Compound & Symmetry & Functional & Mean atomic volume [Å^3/atom] & lab value \\
\hline
hexagonal tungsten disilicide & P6$_{2}$22, no. 180 & SCAN & 13.2 & WSi2 (I4/mmm): volume = 13.48 Å³/atom (diffraction) \\